How well do first-principles methods describe Na2Si2O5 (Pna21)?

### Volume
| source | value | notes |
|---|---|---|
| DFT (r2SCAN) | 12.93 Å³/atom | calculated |
| lab | 13.07 Å³/atom | diffraction |